{"compound": "tetragonal Zn₂SSe", "space_group": "P4̄m2", "method": "PBEsol", "mean electron effective mass [electron masses]": 0.13}
{"compound": "monoclinic Sn₂Ge₂SSeTe₂", "space_group": "Pm", "system": "2 + 2 superlattice", "method": "r2SCAN+rVV10", "remark": "doubtful", "mean electron effective mass [electron masses]": 0.38}
{"compound": "tetragonal Ca₄AsPO", "space_group": "I4mm", "system": "1 + 1 superlattice", "method": "revPBE", "mean electron effective mass [electron masses]": 0.29}
{"compound": "ZnO", "method": "PBE", "mean electron effective mass [electron masses]": 0.13, "experiment": "electron mass = 0.3 m_e"}